Crystal  Space group  Case  Method  Remark  Result  measured
(311)-oriented CRu3W3 surface  No. 227  -  r2SCAN meta-GGA  -  surface energy γ 2.7 J/m^2  -
N2NaRe  No. 187  temperature: 300  Boltzmann equation in PET-MAD, on a structure that the potential relaxed and DFT didn't  -  wave-like tunneling fraction of κL at room temperature from the Boltzmann transport equation with a machine learning potential 0.00 %; four-phonon scattering fraction for heat-carrying phonons at room temperature (BTE, MLIP) 10.0 %; cutoff MFP giving half of the total lattice thermal conductivity at room temperature by the BTE with a machine-learned force field 110.7 nm; MLIP lattice thermal conductivity in the a direction at room temperature from the phonon BTE 107.38 W/m-K; b-axis lattice thermal conductivity at room temperature (machine-learned interatomic potential, phonon BTE) 107.38 W/m-K; lattice thermal conductivity along [001] at room temperature obtained by solving the BTE with MLIP force constants 12.81 W/m-K  -
Co5MnPt4  No. 5  -  r2SCAN meta-GGA  -  theoretical band gap Eg 0.0 eV  -
B10N4O9  No. 189  -  DD-RSH-CAM  -  theoretical band gap Eg 8.1 eV  -
(111)-oriented β-SiZr surface  -  -  r2SCAN meta-GGA  on (111), nearest to Si and Zr  activation barrier Ea for dissociative adsorption of NH3(g) calculated with the r2SCAN functional 0.06 eV; NH3 dissociation barrier relative to the adsorbed molecule at the r2SCAN level 1.10 eV; energy of the NH3 dissociation transition state with the r2SCAN functional 0.06 eV  -
Nb5Ni6Sn6  No. 8  -  r2SCAN meta-GGA  -  G-modulus 73 GPa; elastic modulus 186 GPa  -
P2SnZn  No. 115  neutral point defect Va_Zn  r2SCAN meta-GGA  -  net magnetic moment of the vacancy supercell relative to the pristine supercell 0.00 Bohr magnetons  -
(102)-oriented BeCd2Te4Zn surface  No. 82  -  r2SCAN meta-GGA  -  surface energy γ 0.3 J/m^2  -
Al5GaSb6  No. 157  -  r2SCAN+rVV10  -  compression modulus 57 GPa  -
Be7H12F2  P32  -  r2SCAN meta-GGA  -  G-modulus 26 GPa; elastic modulus 59 GPa  -
C6K  No. 194  -  r2SCAN meta-GGA  -  mean atomic volume 12 Å^3/atom  -
W6Re2PtC7  P-3m1  -  r2SCAN meta-GGA  -  surface energy of the most stable facet and termination in the C-rich limit 1.84 J/m^2; electron work function for the energetically most favorable surface orientation and termination in the carbon-rich limit 5.56 eV  -
Tl3Y5O12  Pba2  neutral O vacancy  HSE06 hybrid DFT  -  net magnetic moment of the vacancy supercell relative to the pristine supercell 0.00 Bohr magnetons  -
AsKMo2O12V2  No. 2  -  r2SCAN+rVV10  -  mean atomic volume 15 Å^3/atom  -
Ge3IrNi2  No. 65  -  r2SCAN meta-GGA  -  mean atomic volume 15 Å^3/atom  -
CdGeO5Sn  No. 15  -  the study of doping limits (r2SCAN, against HSE06's band edges)  -  n-type pinning energy below the CBM -0.84 eV  -
orthorhombic CaMoO3  -  -  r2SCAN meta-GGA  -  net spin moment 0.0 Bohr magnetons per atom  -
PbS4Sc2  No. 62  -  r2SCAN meta-GGA  -  mean atomic volume 22 Å^3/atom  volume = 21.40 Å³/atom (diffraction)
Au2Ba4HfO8Sc2  No. 139  -  r2SCAN meta-GGA  -  ε(0) 24  -
Ag2Au4Ga3In3O12  No. 12  -  HSE06 hybrid DFT  -  theoretical band gap Eg 1.3 eV  -
OZr3  No. 180  -  revTPSS  -  heat of formation -1.4 eV per atom  -
Os2Te3Se  P21  -  r2SCAN+rVV10  -  density 11.11 g/cm3; E_hull (compound itself excluded from the hull) 37 meV per atom; atomisation energy per atom 4.72 eV per atom  -
Al2LiO8V3  No. 166  -  r2SCAN meta-GGA  -  mean atomic volume 10 Å^3/atom  -
As4SiSnZn2  No. 82  -  G0W0 with spin-orbit coupling  -  theoretical band gap Eg 1.4 eV  -
(10-13)-oriented Hf2S surface  No. 194  -  r2SCAN+rVV10  -  surface energy γ 1.8 J/m^2  -
CoGaNd  No. 62  -  r2SCAN meta-GGA  -  heat of formation -0.4 eV per atom  -
L12 Al3Y  -  -  r2SCAN meta-GGA  -  density 3.69 g/cm3; E_hull (compound itself excluded from the hull) 29 meV per atom; D(EF) 0.27 per eV per atom  Al3Y (phase not stated): density = 3.613 g/cm³ (X-ray density)
Al4GaGeRu4  No. 25  -  r2SCAN meta-GGA  -  density 8.00 g/cm3; E_hull (compound itself excluded from the hull) 3 meV per atom; atomisation energy per atom 5.26 eV per atom; D(EF) 0.26 per eV per atom  -
N2SnZn  No. 115  -  r2SCAN meta-GGA  -  net spin moment 0.0 Bohr magnetons per atom  -
MoPt3  C2/m  -  r2SCAN meta-GGA  -  density 18.63 g/cm3; E_hull (compound itself excluded from the hull) 11 meV per atom; atomisation energy per atom 5.98 eV per atom; D(EF) 0.73 per eV per atom  -
TiWMnCo3Ge3  Pmn21  -  r2SCAN meta-GGA  -  mean atomic volume 14 Å^3/atom  -
(101)-oriented In23NbS48Sb8 surface  No. 6  -  r2SCAN meta-GGA  -  surface energy γ 0.2 J/m^2  -